Crystal & Symmetry & Case & measured & Theory & Atomic volume [Å³/atom] \\
\hline
NbRu$_2$Al & P4/mmm, No. 123 & P4/mmm ordering, 67% unlike pairs & NbRu2Al (Fm-3m): volume = 14.43 Å³/atom (diffraction) & GGA-PBEsol & 14.3 \\